Relaxed structures from a DFT study of Fe on Ta's site in LiTaO3 (R3c)

They can include metastable forms and reference structures, such as a clean host or a free molecule. Learned potentials proposed many of the starting structures, and made any amorphous part.

A periodic cell (FeLi16O48Ta15, charge +3), relaxed in DD-RSH-CAM with forces of up to 0.21 eV/Å left:
80
Lattice="5.1374 -8.8982 0 -5.1374 -8.8982 0 -5.1374 -2.9661 -9.201" pbc="T T T"
Li -2.727 -16.357 -9.127
Li -5.066 -11.935 -9.133
Li -2.519 -7.417 -9.119
Ta -5.248 -6.116 -8.62
Ta -5.148 -14.813 -8.478
Ta -7.661 -10.393 -8.492
Ta -2.522 -10.412 -8.43
O -4.262 -19.498 -7.525
O -4.116 -16.082 -7.488
O -6.753 -15.066 -7.492
O -1.636 -15.043 -7.497
O -4.547 -13.278 -7.515
O -1.461 -11.59 -7.497
O -4.182 -10.629 -7.484
O -7.137 -8.863 -7.497
O -1.969 -8.817 -7.524
O -4.148 -7.182 -7.487
O -6.737 -11.667 -7.44
O -4.617 -4.411 -7.192
Li -2.504 -13.274 -6.982
Li -5.164 -17.645 -6.948
Li -7.568 -13.425 -6.794
Li -5.139 -8.92 -6.804
Fe 0.196 -11.537 -6.253
Ta -2.551 -16.298 -6.17
Ta -5.117 -11.844 -6.18
Ta -2.598 -7.436 -6.193
O -0.254 -13.267 -6.102
O -0.582 -10.493 -5.291
O -3.624 -2.905 -5.341
O -3.611 -17.571 -5.196
O -3.106 -14.729 -5.182
O -6.185 -13.131 -5.192
O -3.467 -12.149 -5.197
O -5.715 -10.333 -5.197
O -3.593 -8.695 -5.2
O -6.079 -7.656 -5.206
O -0.947 -7.722 -5.222
O -3.121 -5.844 -5.221
Li -5.193 -14.87 -4.888
Li -2.509 -19.154 -4.51
Li -2.661 -10.422 -4.524
Li -4.998 -6.054 -4.502
Ta -5.144 -8.895 -3.861
Ta 0.025 -8.841 -3.839
Ta -2.5 -4.546 -3.796
Ta -2.799 -13.365 -3.738
O -1.561 -14.569 -2.959
O 0.925 -13.563 -2.975
O -1.629 -18.048 -2.907
O -1.995 -11.839 -2.933
O -4.115 -10.181 -2.899
O 1.012 -10.19 -2.926
O -1.612 -9.166 -2.932
O 0.637 -7.363 -2.87
O -4.537 -7.346 -2.927
O -1.98 -2.932 -2.924
O -4.341 -13.519 -2.797
O -1.595 -5.816 -2.844
Li -5.224 -11.723 -2.385
Li -0.026 -11.872 -2.308
Li -2.655 -7.486 -2.345
Li -2.455 -16.351 -2.234
Ta -0.01 -14.8 -1.584
Ta -2.57 -10.386 -1.555
Ta 2.534 -10.395 -1.568
Ta 0.018 -6.045 -1.51
O -1.066 -16.086 -0.669
O -0.603 -13.284 -0.614
O 1.548 -11.677 -0.601
O -0.948 -10.609 -0.608
O -3.193 -8.865 -0.592
O 1.98 -8.857 -0.592
O -3.546 -6.19 -0.582
O 1.6 -6.122 -0.578
O -0.727 -4.501 -0.55
O -0.943 -1.738 -0.601
O -3.615 -11.635 -0.529
O -0.991 -7.304 -0.542
Li -0.072 -17.746 -0.108

A periodic cell (FeLi16O48Ta15, charge +2, net moment 5 μB), relaxed in DD-RSH-CAM with forces of up to 0.16 eV/Å left:
80
Lattice="5.1374 -8.8982 0 -5.1374 -8.8982 0 -5.1374 -2.9661 -9.201" pbc="T T T"
Li -2.672 -16.37 -9.184
Li -7.668 -16.304 -9.176
Li -5.15 -11.878 -9.166
Ta -5.188 -6.079 -8.596
Ta -5.128 -14.818 -8.496
Ta -2.563 -10.409 -8.46
Ta -7.735 -10.376 -8.449
O -4.22 -19.448 -7.513
O -4.065 -16.08 -7.526
O -6.729 -15.121 -7.507
O -4.565 -13.287 -7.514
O -6.732 -11.663 -7.473
O -1.587 -11.734 -7.549
O -4.204 -10.617 -7.505
O -1.93 -8.896 -7.48
O -7.096 -8.828 -7.515
O -4.112 -7.219 -7.518
O -1.553 -14.986 -7.445
O -4.33 -4.455 -7.447
Li -5.083 -17.698 -7.07
Li -2.643 -13.34 -7.026
Li -7.523 -13.452 -6.914
Li -5.141 -8.912 -6.86
Fe -0.036 -11.797 -6.432
Ta -2.545 -16.308 -6.172
Ta -5.144 -11.83 -6.183
Ta -2.574 -7.441 -6.179
O -3.6 -17.559 -5.2
O -3.134 -14.74 -5.214
O -0.88 -13.185 -5.18
O -6.213 -13.13 -5.223
O -3.532 -12.117 -5.197
O -5.747 -10.325 -5.205
O -3.592 -8.71 -5.214
O -0.938 -7.707 -5.196
O -6.07 -7.645 -5.197
O -3.14 -5.879 -5.228
O -0.737 -10.394 -5.126
O -3.532 -3.063 -5.117
Li -5.143 -14.822 -4.749
Li -2.571 -19.194 -4.552
Li -2.684 -10.426 -4.553
Li -5.066 -5.971 -4.561
Ta -5.132 -8.888 -3.877
Ta -2.655 -13.356 -3.823
Ta 0.024 -8.827 -3.822
Ta -2.511 -4.513 -3.817
O 0.931 -13.567 -2.959
O 1.024 -10.206 -2.957
O -1.612 -18.051 -2.902
O -1.581 -14.618 -2.893
O -4.236 -13.546 -2.861
O -1.943 -11.809 -2.945
O -4.096 -10.178 -2.917
O -4.532 -7.363 -2.911
O 0.678 -7.35 -2.865
O -1.547 -5.801 -2.882
O -1.932 -2.969 -2.866
O -1.579 -9.097 -2.843
Li -5.13 -11.823 -2.389
Li -0.006 -11.868 -2.292
Li -2.501 -16.334 -2.238
Li -2.594 -7.427 -2.222
Ta -0.012 -14.817 -1.591
Ta -2.562 -10.37 -1.575
Ta 2.575 -10.393 -1.576
Ta 0.019 -6.009 -1.546
O -1.043 -16.103 -0.64
O -0.596 -13.297 -0.614
O -3.595 -11.669 -0.608
O 1.556 -11.671 -0.613
O -0.952 -10.616 -0.596
O -3.198 -8.866 -0.588
O 1.959 -8.857 -0.631
O -1.012 -7.247 -0.586
O -3.518 -6.174 -0.621
O 1.612 -6.14 -0.566
O -0.68 -4.454 -0.578
O -0.93 -1.707 -0.582
Li -5.186 -8.835 -0.285

A periodic cell (FeLi16O48Ta15, charge -2, net moment 5 μB), relaxed in DD-RSH-CAM with forces of up to 0.19 eV/Å left:
80
Lattice="5.1374 -8.8982 0 -5.1374 -8.8982 0 -5.1374 -2.9661 -9.201" pbc="T T T"
Li -0.005 -11.862 -8.976
Ta -5.138 -14.833 -8.476
Ta -7.728 -10.379 -8.472
Ta -2.561 -10.401 -8.47
Ta -5.121 -5.915 -8.472
O -4.174 -19.499 -7.536
O -4.134 -16.125 -7.506
O -6.758 -15.05 -7.509
O -1.624 -15.072 -7.519
O -4.514 -13.309 -7.514
O -6.684 -11.667 -7.513
O -1.573 -11.664 -7.538
O -4.201 -10.604 -7.516
O -7.081 -8.85 -7.518
O -1.96 -8.849 -7.523
O -4.123 -7.236 -7.513
O -4.52 -4.433 -7.535
Li -5.137 -8.9 -6.914
Li -2.437 -13.312 -6.848
Li -0.031 -9.022 -6.841
Li -2.663 -4.359 -6.832
Ta -2.576 -16.314 -6.185
Ta -5.131 -11.877 -6.184
Fe 0.002 -11.865 -6.173
Ta -2.561 -7.412 -6.183
O -3.556 -17.611 -5.207
O -3.194 -14.806 -5.216
O -6.125 -13.161 -5.214
O -1.061 -13.186 -5.195
O -3.518 -12.07 -5.204
O -5.749 -10.338 -5.217
O -0.609 -10.284 -5.192
O -3.574 -8.709 -5.211
O -6.079 -7.64 -5.21
O -0.949 -7.625 -5.212
O -3.191 -5.905 -5.212
O -3.461 -3.225 -5.191
Li -0.006 -14.781 -4.662
Li -2.519 -10.396 -4.653
Li -2.6 -1.515 -4.66
Li 0.003 -5.932 -4.513
Ta -2.5 -13.339 -3.92
Ta -0.024 -8.963 -3.919
Ta -5.138 -8.901 -3.886
Ta -2.609 -4.394 -3.916
O -1.618 -18.015 -2.907
O -1.554 -14.649 -2.891
O -4.181 -13.588 -2.94
O 0.941 -13.571 -2.898
O -1.948 -11.82 -2.899
O -4.136 -10.19 -2.904
O 1.013 -10.197 -2.894
O -1.634 -9.123 -2.893
O -4.514 -7.381 -2.91
O 0.602 -7.38 -2.939
O -1.554 -5.729 -2.938
O -1.939 -2.917 -2.895
Li 0 -11.868 -2.295
Li -2.525 -7.381 -2.282
Li 2.517 -7.399 -2.273
Li 0.016 -3.018 -2.283
Ta 0 -14.841 -1.584
Ta -2.571 -10.377 -1.586
Ta 2.578 -10.385 -1.583
Ta 0.001 -5.932 -1.629
O -1.002 -16.117 -0.603
O -0.605 -13.306 -0.612
O -3.573 -11.682 -0.621
O 1.563 -11.67 -0.605
O -0.946 -10.61 -0.605
O -3.175 -8.865 -0.605
O 1.952 -8.855 -0.625
O -1.018 -7.219 -0.641
O -3.507 -6.152 -0.619
O 1.626 -6.173 -0.641
O -0.6 -4.405 -0.642
O -0.951 -1.708 -0.599
Li -0.013 -8.863 -0.008
Li -2.521 -4.451 -0.003
Li 2.551 -4.486 -0.009

A periodic cell (FeLi16O48Ta15, charge -3, net moment 4 μB), relaxed in DD-RSH-CAM with forces of up to 0.16 eV/Å left:
80
Lattice="5.1374 -8.8982 0 -5.1374 -8.8982 0 -5.1374 -2.9661 -9.201" pbc="T T T"
Li 0.01 -11.865 -8.941
Ta -5.139 -14.833 -8.471
Ta -7.72 -10.368 -8.478
Ta -2.562 -10.403 -8.466
Ta -5.113 -5.926 -8.475
O -4.176 -19.419 -7.603
O -1.6 -11.691 -7.58
O -4.457 -4.471 -7.595
O -4.132 -16.126 -7.507
O -6.761 -15.052 -7.51
O -1.626 -15.073 -7.509
O -4.513 -13.308 -7.514
O -6.678 -11.662 -7.508
O -4.208 -10.601 -7.513
O -7.063 -8.836 -7.519
O -1.958 -8.847 -7.515
O -4.12 -7.261 -7.517
Li -5.136 -8.903 -6.923
Li -2.393 -13.315 -6.835
Li -0.042 -9.045 -6.826
Li -2.671 -4.333 -6.829
Ta -2.583 -16.31 -6.181
Ta -5.129 -11.886 -6.18
Fe 0.025 -11.853 -6.201
Ta -2.558 -7.406 -6.177
O -3.56 -17.62 -5.21
O -3.228 -14.824 -5.203
O -1.096 -13.277 -5.165
O -6.102 -13.177 -5.204
O -3.515 -12.069 -5.202
O -5.745 -10.34 -5.212
O -0.686 -10.204 -5.165
O -3.576 -8.705 -5.204
O -6.084 -7.643 -5.202
O -0.95 -7.586 -5.2
O -3.202 -5.903 -5.214
O -3.38 -3.215 -5.187
Li -0.003 -14.786 -4.66
Li -2.602 -1.513 -4.668
Li -2.53 -10.398 -4.639
Li 0.001 -5.931 -4.492
Ta -2.483 -13.35 -3.928
Ta -0.041 -8.973 -3.927
Ta -5.141 -8.9 -3.885
Ta -2.613 -4.384 -3.92
O -1.621 -18.016 -2.906
O -1.571 -14.659 -2.854
O -4.21 -13.582 -2.938
O 0.926 -13.568 -2.908
O -1.947 -11.812 -2.9
O -4.137 -10.19 -2.905
O 1.016 -10.207 -2.9
O -1.638 -9.106 -2.856
O -4.516 -7.379 -2.912
O 0.614 -7.363 -2.938
O -1.554 -5.745 -2.941
O -1.931 -2.924 -2.872
Li -0.004 -11.867 -2.323
Li -2.514 -7.372 -2.273
Li 2.502 -7.396 -2.267
Li 0.019 -3.03 -2.278
Ta 0.007 -5.931 -1.653
Ta 0.001 -14.844 -1.58
Ta -2.572 -10.377 -1.581
Ta 2.576 -10.382 -1.579
O -0.998 -16.115 -0.6
O -0.602 -13.303 -0.608
O -3.576 -11.71 -0.647
O 1.558 -11.67 -0.601
O -0.945 -10.614 -0.598
O -3.178 -8.869 -0.602
O 1.937 -8.845 -0.641
O -1.018 -7.227 -0.649
O 1.631 -6.173 -0.638
O -3.482 -6.135 -0.65
O -0.612 -4.407 -0.644
O -0.956 -1.713 -0.6
Li -0.023 -8.851 -0.017
Li 2.547 -4.496 -0.013
Li -2.508 -4.448 -0.007

A periodic cell (FeLi16O48Ta15, charge -1, net moment 2 μB), relaxed in DD-RSH-CAM with forces of up to 0.14 eV/Å left:
80
Lattice="5.1374 -8.8982 0 -5.1374 -8.8982 0 -5.1374 -2.9661 -9.201" pbc="T T T"
Li -5.144 -11.836 -9.197
Li -7.659 -7.421 -9.198
Li -2.582 -7.442 -9.196
Li 0.015 -11.871 -9.027
Ta -5.138 -14.833 -8.467
Ta -7.742 -10.389 -8.464
Ta -2.532 -10.41 -8.455
Ta -5.129 -5.902 -8.463
O -4.179 -19.553 -7.471
O -4.132 -16.124 -7.5
O -6.763 -15.052 -7.507
O -1.629 -15.076 -7.531
O -4.517 -13.307 -7.507
O -6.677 -11.661 -7.524
O -4.175 -10.62 -7.508
O -7.093 -8.852 -7.518
O -1.961 -8.846 -7.525
O -4.121 -7.221 -7.51
O -4.579 -4.393 -7.472
O -1.478 -11.632 -7.443
Li -5.136 -8.902 -6.902
Li -2.662 -4.372 -6.86
Li -2.439 -13.316 -6.836
Li -0.022 -9.016 -6.837
Ta -2.566 -16.319 -6.185
Ta -5.137 -11.868 -6.185
Fe 0.018 -11.867 -6.226
Ta -2.569 -7.419 -6.185
O -3.612 -3.208 -5.267
O -3.56 -17.601 -5.2
O -3.148 -14.775 -5.233
O -6.19 -13.131 -5.229
O -1.016 -13.089 -5.224
O -3.53 -12.079 -5.195
O -0.556 -10.37 -5.223
O -5.749 -10.327 -5.226
O -3.577 -8.712 -5.215
O -0.949 -7.662 -5.222
O -6.071 -7.641 -5.217
O -3.192 -5.896 -5.214
Li -0.008 -14.768 -4.669
Li -2.51 -10.416 -4.653
Li 2.518 -10.406 -4.658
Li 0.01 -5.935 -4.535
Ta -2.502 -13.325 -3.925
Ta -0.018 -8.971 -3.928
Ta -5.138 -8.9 -3.873
Ta -2.615 -4.439 -3.909
O -1.981 -2.902 -2.954
O -1.623 -18.014 -2.905
O -1.533 -14.64 -2.921
O -4.163 -13.598 -2.936
O 0.934 -13.572 -2.9
O -1.954 -11.816 -2.891
O -4.137 -10.192 -2.899
O 1.016 -10.185 -2.887
O -1.64 -9.145 -2.928
O -4.511 -7.377 -2.908
O 0.58 -7.386 -2.938
O -1.57 -5.699 -2.932
Li -0.003 -11.863 -2.298
Li -2.537 -7.401 -2.289
Li 2.528 -7.408 -2.302
Li 0.005 -3.014 -2.301
Ta -0.006 -14.842 -1.581
Ta -2.566 -10.378 -1.581
Ta 2.577 -10.391 -1.582
Ta 0.023 -5.944 -1.604
O -1.005 -16.127 -0.595
O -0.609 -13.305 -0.615
O -3.57 -11.658 -0.586
O 1.562 -11.676 -0.611
O -0.941 -10.607 -0.607
O -3.175 -8.85 -0.608
O 1.981 -8.871 -0.584
O -1.025 -7.205 -0.629
O -3.523 -6.159 -0.595
O 1.635 -6.196 -0.614
O -0.579 -4.398 -0.639
O -0.94 -1.719 -0.609

A periodic cell (FeLi16O48Ta15, charge +5, net moment 2 μB), relaxed in HSE06 with forces of up to 0.18 eV/Å left:
80
Lattice="5.1374 -8.8982 0 -5.1374 -8.8982 0 -5.1374 -2.9661 -9.201" pbc="T T T"
Li -2.727 -16.403 -9.15
Li -7.655 -16.158 -9.141
Li -5.043 -11.954 -9.134
Ta -5.262 -6.183 -8.68
Ta -7.555 -10.405 -8.554
Ta -2.668 -10.218 -8.649
Ta -5.099 -14.841 -8.521
O -0.434 -12.196 -7.759
O -1.699 -11.96 -7.579
O -4.056 -16.069 -7.468
O -6.693 -15.16 -7.477
O -4.573 -13.334 -7.454
O -4.167 -10.662 -7.527
O -1.911 -8.974 -7.451
O -7.083 -8.862 -7.498
O -4.104 -7.216 -7.522
O -1.527 -14.979 -7.425
O -6.751 -11.699 -7.432
O -4.187 -19.377 -7.288
Li -5.148 -17.602 -6.987
Li -7.313 -13.494 -6.82
Li -2.75 -13.545 -6.838
Li -5.126 -8.919 -6.831
Ta -2.506 -16.354 -6.157
Ta -5.097 -11.818 -6.163
Ta -2.61 -7.449 -6.19
Fe 0.151 -11.704 -5.949
Li -5.105 -14.856 -5.458
O -3.141 -5.861 -5.254
O -3.577 -17.607 -5.188
O -3.105 -14.737 -5.214
O -6.176 -13.163 -5.208
O -3.494 -12.116 -5.175
O -5.742 -10.325 -5.198
O -3.571 -8.749 -5.2
O -0.915 -7.742 -5.213
O -6.032 -7.632 -5.177
O -0.827 -13.159 -5.131
O -0.796 -10.384 -5.055
O -3.389 -3.064 -5.114
Li -2.479 -19.166 -4.501
Li -2.699 -10.423 -4.487
Li -5.059 -5.978 -4.54
Ta -5.107 -8.894 -3.883
Ta -2.66 -13.378 -3.797
Ta 0.027 -8.804 -3.808
Ta -2.469 -4.557 -3.803
O 0.943 -13.583 -2.969
O 1.016 -10.257 -2.989
O -1.596 -18.083 -2.898
O -1.585 -14.636 -2.878
O -1.934 -11.813 -2.914
O -4.079 -10.162 -2.863
O -4.529 -7.378 -2.873
O -1.915 -3.007 -2.876
O -4.249 -13.505 -2.794
O -1.562 -9.069 -2.806
O 0.779 -7.379 -2.809
O -1.578 -5.905 -2.834
Li -5.157 -11.739 -2.474
Li -2.402 -16.379 -2.431
Li 0.003 -11.894 -2.302
Li -2.665 -7.5 -2.31
Ta 0.002 -6.009 -1.686
Ta 0.005 -14.814 -1.572
Ta 2.547 -10.423 -1.6
Ta -2.525 -10.388 -1.545
Li -5.134 -8.921 -0.71
O -1.029 -16.147 -0.614
O -0.623 -13.302 -0.609
O 1.571 -11.731 -0.618
O -0.906 -10.595 -0.576
O 1.982 -8.882 -0.607
O -3.191 -8.847 -0.556
O -3.527 -6.2 -0.563
O 1.608 -6.01 -0.553
O -0.771 -4.54 -0.563
O -0.924 -1.785 -0.643
O -3.587 -11.595 -0.467
O -0.911 -7.283 -0.538

A periodic cell (FeLi16O48Ta15, charge +4, net moment 3 μB), relaxed in HSE06 with forces of up to 0.14 eV/Å left:
80
Lattice="5.1374 -8.8982 0 -5.1374 -8.8982 0 -5.1374 -2.9661 -9.201" pbc="T T T"
Li -2.739 -16.406 -9.153
Li -7.648 -16.163 -9.124
Li -5.065 -11.947 -9.133
Ta -2.678 -10.202 -8.661
Ta -5.27 -6.211 -8.701
Ta -5.1 -14.837 -8.47
Ta -7.577 -10.426 -8.538
O -0.384 -12.115 -7.797
O -1.631 -11.848 -7.579
O -4.091 -16.116 -7.46
O -6.721 -15.093 -7.468
O -1.558 -15.019 -7.461
O -4.501 -13.331 -7.452
O -6.677 -11.707 -7.475
O -4.15 -10.641 -7.521
O -7.1 -8.888 -7.49
O -1.931 -8.906 -7.5
O -4.119 -7.208 -7.52
O -4.185 -19.488 -7.231
Li -5.169 -17.723 -6.911
Li -2.606 -13.476 -6.779
Li -7.418 -13.404 -6.765
Li -5.116 -8.926 -6.806
Ta -2.518 -16.346 -6.162
Ta -5.086 -11.84 -6.167
Ta -2.589 -7.434 -6.185
Fe 0.104 -11.773 -5.81
O -3.555 -17.607 -5.165
Li -5.104 -14.853 -5.244
O -3.098 -14.741 -5.215
O -6.16 -13.153 -5.204
O -0.801 -13.03 -5.205
O -3.459 -12.097 -5.178
O -5.727 -10.338 -5.201
O -3.562 -8.742 -5.205
O -0.926 -7.721 -5.209
O -6.036 -7.643 -5.184
O -3.17 -5.864 -5.238
O -3.507 -3.15 -5.212
O -0.628 -10.433 -5.116
Li -5.081 -5.954 -4.56
Li -2.62 -10.406 -4.526
Li -7.623 -10.317 -4.533
Ta -5.102 -8.9 -3.874
Ta -2.627 -13.349 -3.81
Ta 0.025 -8.887 -3.847
Ta -2.531 -4.518 -3.829
O -1.584 -18.07 -2.882
O -1.541 -14.634 -2.927
O 0.96 -13.593 -2.895
O -4.089 -10.179 -2.863
O 1.022 -10.222 -2.906
O -1.589 -9.113 -2.856
O -4.516 -7.385 -2.869
O 0.739 -7.402 -2.856
O -1.59 -5.863 -2.878
O -1.946 -2.96 -2.926
O -4.234 -13.524 -2.846
O -1.954 -11.83 -2.848
Li -2.425 -16.367 -2.497
Li -5.166 -11.764 -2.524
Li 0.004 -11.891 -2.273
Li -2.65 -7.495 -2.328
Ta -0.012 -6.037 -1.729
Ta 0.004 -14.812 -1.56
Ta 2.538 -10.405 -1.579
Ta -2.529 -10.402 -1.536
Li -5.144 -8.919 -0.688
O -1.048 -16.145 -0.632
O -0.621 -13.302 -0.59
O 1.57 -11.724 -0.598
O -0.912 -10.598 -0.563
O -3.204 -8.858 -0.551
O 1.962 -8.865 -0.602
O -0.948 -7.285 -0.574
O 1.59 -6.01 -0.593
O -0.781 -4.549 -0.604
O -0.926 -1.783 -0.623
O -3.599 -11.617 -0.477
O -3.54 -6.214 -0.539

A periodic cell (FeLi16O48Ta15, charge +3, net moment 4 μB), relaxed in HSE06 with forces of up to 0.18 eV/Å left:
80
Lattice="5.1374 -8.8982 0 -5.1374 -8.8982 0 -5.1374 -2.9661 -9.201" pbc="T T T"
Li -5.018 -11.958 -9.166
Li -2.708 -16.353 -9.126
Li -2.528 -7.409 -9.122
Ta -7.575 -10.406 -8.57
Ta -5.253 -6.203 -8.64
Ta -5.162 -14.827 -8.483
Ta -2.526 -10.355 -8.464
O -4.145 -16.076 -7.468
O -6.783 -15.057 -7.509
O -1.684 -15.102 -7.549
O -4.535 -13.272 -7.523
O -1.44 -11.606 -7.527
O -4.174 -10.605 -7.499
O -7.151 -8.897 -7.495
O -1.934 -8.814 -7.521
O -4.164 -7.266 -7.494
O -4.185 -19.194 -7.442
O -6.747 -11.68 -7.434
O -4.714 -4.547 -7.158
Li -2.583 -13.345 -7.129
Li -5.202 -17.552 -6.846
Li -7.471 -13.429 -6.783
Li -5.146 -8.919 -6.802
Ta -5.09 -11.837 -6.179
Fe 0.001 -11.46 -6.245
Ta -2.605 -7.428 -6.168
Ta -2.574 -16.296 -6.148
O -0.25 -13.489 -6.041
O -3.621 -17.588 -5.203
O -3.117 -14.711 -5.192
O -6.156 -13.135 -5.209
O -3.434 -12.113 -5.207
O -5.729 -10.335 -5.2
O -3.581 -8.72 -5.188
O -6.078 -7.653 -5.213
O -0.954 -7.651 -5.201
O -3.134 -5.848 -5.222
O -3.447 -3.016 -5.221
O -0.728 -10.349 -5.046
Li -5.166 -14.876 -4.913
Li -2.531 -19.177 -4.519
Li -2.602 -10.407 -4.51
Li -5.027 -6.073 -4.52
Ta -5.144 -8.904 -3.867
Ta -0.054 -8.939 -3.87
Ta -2.504 -4.488 -3.815
Ta -2.772 -13.336 -3.746
O -1.546 -14.563 -2.987
O 0.921 -13.514 -2.992
O -4.533 -7.33 -2.953
O -1.622 -18.036 -2.888
O -1.992 -11.814 -2.892
O -4.131 -10.175 -2.862
O 1.011 -10.19 -2.882
O 0.677 -7.359 -2.911
O -1.572 -5.801 -2.869
O -1.923 -2.935 -2.878
O -4.313 -13.48 -2.795
O -1.647 -9.074 -2.808
Li -2.649 -7.409 -2.399
Li -2.486 -16.348 -2.285
Li -0.04 -11.854 -2.302
Li -5.199 -11.735 -2.337
Ta 0.015 -14.79 -1.601
Ta 2.541 -10.408 -1.565
Ta 0.051 -6.085 -1.619
Ta -2.588 -10.372 -1.527
O -1.025 -16.085 -0.673
O -3.485 -6.183 -0.664
O -0.614 -13.278 -0.627
O 1.547 -11.69 -0.591
O -0.954 -10.578 -0.591
O 2.004 -8.86 -0.575
O -0.942 -7.35 -0.585
O 1.629 -6.125 -0.599
O -0.746 -4.557 -0.582
O -0.936 -1.759 -0.569
O -3.617 -11.669 -0.521
O -3.295 -8.887 -0.477
Li -0.134 -17.806 -0.318

A periodic cell (FeLi16O48Ta15, charge +2, net moment 9 μB), relaxed in HSE06:
80
Lattice="5.1374 -8.8982 0 -5.1374 -8.8982 0 -5.1374 -2.9661 -9.201" pbc="T T T"
Li -2.668 -16.37 -9.18
Li -7.667 -16.305 -9.168
Li -5.14 -11.879 -9.16
Ta -5.185 -6.067 -8.588
Ta -5.129 -14.819 -8.495
Ta -7.726 -10.382 -8.455
Ta -2.564 -10.406 -8.459
O -4.234 -19.451 -7.519
O -4.073 -16.099 -7.528
O -6.739 -15.106 -7.509
O -4.544 -13.284 -7.517
O -6.734 -11.684 -7.48
O -1.596 -11.749 -7.536
O -4.214 -10.603 -7.507
O -1.915 -8.892 -7.485
O -7.084 -8.833 -7.517
O -4.118 -7.233 -7.518
O -1.569 -14.978 -7.449
O -4.324 -4.466 -7.436
Li -5.087 -17.703 -7.056
Li -2.643 -13.346 -7.015
Li -7.531 -13.449 -6.903
Li -5.141 -8.91 -6.856
Fe -0.042 -11.786 -6.419
Ta -2.545 -16.313 -6.171
Ta -5.141 -11.83 -6.18
Ta -2.576 -7.441 -6.18
O -3.593 -17.582 -5.206
O -3.154 -14.742 -5.217
O -0.887 -13.209 -5.171
O -6.208 -13.145 -5.229
O -3.523 -12.105 -5.197
O -5.766 -10.32 -5.21
O -3.584 -8.73 -5.216
O -0.925 -7.692 -5.202
O -6.058 -7.631 -5.204
O -3.157 -5.875 -5.234
O -0.754 -10.387 -5.111
O -3.544 -3.052 -5.115
Li -5.144 -14.819 -4.739
Li -5.067 -5.973 -4.559
Li -2.568 -19.196 -4.549
Li -2.679 -10.424 -4.542
Ta -5.136 -8.886 -3.876
Ta -2.644 -13.359 -3.826
Ta 0.022 -8.836 -3.825
Ta -2.52 -4.504 -3.824
O 0.915 -13.552 -2.965
O -1.922 -11.801 -2.954
O 1.02 -10.226 -2.959
O -1.623 -18.035 -2.905
O -1.588 -14.637 -2.891
O -4.24 -13.535 -2.866
O -4.1 -10.19 -2.92
O -4.515 -7.355 -2.919
O 0.691 -7.349 -2.873
O -1.555 -5.806 -2.89
O -1.916 -2.959 -2.876
O -1.592 -9.078 -2.847
Li -5.129 -11.819 -2.382
Li -0.004 -11.867 -2.286
Li -2.502 -16.334 -2.23
Li -2.596 -7.422 -2.223
Ta -0.013 -14.816 -1.59
Ta -2.555 -10.372 -1.576
Ta 2.575 -10.395 -1.578
Ta 0.022 -6.001 -1.548
O -1.035 -16.121 -0.636
O -0.612 -13.291 -0.619
O -3.584 -11.682 -0.61
O 1.568 -11.69 -0.616
O -0.933 -10.6 -0.604
O -3.212 -8.863 -0.594
O 1.947 -8.856 -0.63
O -1.004 -7.259 -0.59
O -3.51 -6.164 -0.625
O 1.622 -6.129 -0.567
O -0.692 -4.446 -0.582
O -0.918 -1.691 -0.584
Li -5.179 -8.841 -0.269

A periodic cell (FeLi16O48Ta15, charge +1, net moment 8 μB), relaxed in HSE06:
80
Lattice="5.1374 -8.8982 0 -5.1374 -8.8982 0 -5.1374 -2.9661 -9.201" pbc="T T T"
Li -2.569 -16.307 -9.176
Li -5.136 -11.878 -9.177
Li -2.552 -7.414 -9.177
Ta -5.139 -14.833 -8.495
Ta -7.736 -10.376 -8.466
Ta -2.563 -10.412 -8.464
Ta -5.114 -5.913 -8.465
O -4.242 -19.425 -7.546
O -4.096 -16.1 -7.518
O -6.762 -15.092 -7.527
O -1.606 -15.006 -7.487
O -4.551 -13.285 -7.528
O -1.607 -11.754 -7.542
O -6.75 -11.682 -7.48
O -4.217 -10.607 -7.515
O -1.915 -8.896 -7.489
O -7.077 -8.833 -7.519
O -4.114 -7.248 -7.512
O -4.425 -4.411 -7.546
Li -5.083 -17.717 -6.962
Li -7.66 -13.439 -6.977
Li -2.668 -13.352 -6.991
Li -5.138 -8.903 -6.882
Fe 0.002 -11.868 -6.467
Ta -2.537 -16.315 -6.187
Ta -5.153 -11.845 -6.185
Ta -2.578 -7.447 -6.186
O -3.59 -17.583 -5.219
O -3.137 -14.738 -5.23
O -6.202 -13.149 -5.22
O -3.529 -12.11 -5.211
O -5.769 -10.319 -5.221
O -3.578 -8.735 -5.212
O -0.917 -7.699 -5.224
O -6.053 -7.628 -5.213
O -3.149 -5.89 -5.223
O -0.895 -13.211 -5.141
O -0.712 -10.414 -5.143
O -3.517 -3.068 -5.145
Li -5.137 -14.836 -4.623
Li -2.56 -19.203 -4.54
Li -2.638 -10.422 -4.536
Li -5.06 -5.974 -4.547
Ta -5.14 -8.899 -3.877
Ta -2.641 -13.362 -3.832
Ta 0.029 -8.829 -3.829
Ta -2.523 -4.509 -3.829
O 0.912 -13.556 -2.969
O -1.918 -11.799 -2.973
O 1.013 -10.229 -2.965
O -1.641 -18.03 -2.929
O -1.598 -14.639 -2.877
O -4.245 -13.547 -2.89
O -4.112 -10.197 -2.923
O -1.606 -9.09 -2.886
O -4.519 -7.353 -2.932
O 0.669 -7.342 -2.891
O -1.555 -5.802 -2.887
O -1.929 -2.954 -2.889
Li 0 -11.87 -2.279
Li -2.591 -7.44 -2.234
Li 2.601 -7.425 -2.232
Li -0.01 -2.938 -2.235
Ta -0.01 -14.837 -1.581
Ta -2.56 -10.376 -1.584
Ta 2.577 -10.395 -1.581
Ta 0.003 -5.933 -1.503
O -1.013 -16.138 -0.623
O -0.616 -13.294 -0.628
O -3.567 -11.693 -0.635
O 1.562 -11.685 -0.618
O -0.93 -10.602 -0.62
O 1.94 -8.852 -0.641
O -3.184 -8.844 -0.627
O -0.994 -7.247 -0.581
O -3.497 -6.143 -0.636
O 1.641 -6.136 -0.581
O -0.637 -4.406 -0.587
O -0.926 -1.708 -0.623
Li -5.135 -8.901 -0.024
